Computed values

CaTiO3 [R3c] / rigid-ion Morse (force field) (remark: doubtful) / volume 11.3 Å³ per atom [measured: CaTiO3 (Pnma): volume 11.17 Å³/atom (298 K, diffraction)]
FeNi2S4 [No. 12] / DFT (PBEsol) (remark: doubtful: it relaxed to a cell whose proportions differ from the given one's by over 8%) / volume 13.3 Å³ per atom [measured: FeNi2S4 (Fd-3m): volume 15.14 Å³/atom (diffraction)]
LT-zirconium molybdate / r2SCAN meta-GGA / volume 18.1 Å³ per atom [measured: volume 17.87 Å³/atom (diffraction)]
ordered Ta0.5Nb0.5W [No. 71] / r2SCAN+D3(BJ)-ATM+SOC / volume 16.6 Å³ per atom
zinc-blende gallium bismuthide / AM05 / volume 32.0 Å³ per atom
wolframite-type scandium niobate [No. 13], -1% [001] uniaxial strain / r2SCAN+SOC / volume 11.6 Å³ per atom
ordered Mo0.5W1.5Nb [No. 123] / SG4 / volume 16.2 Å³ per atom
SrAu2Ge2 [No. 139] / rev-vdW-DF2 / volume 22.8 Å³ per atom [measured: volume 21.05 Å³/atom (diffraction)]
Mg7ZnGe4 [P-43m] / r2SCAN meta-GGA / volume 21.0 Å³ per atom
manganese metasilicate [No. 148], +0.8% isotropic strain within the (0001) plane / HISS / volume 9.5 Å³ per atom [measured: unstrained MnSiO3 (P-1): volume 11.60 Å³/atom (diffraction)]
NiAu2Zn [P4/mmm] / HSE06 hybrid DFT / volume 14.8 Å³ per atom
InAl5PAs5 [No. 25], pressure: 8 GPa / GFN1-xTB (tight binding) / volume 20.2 Å³ per atom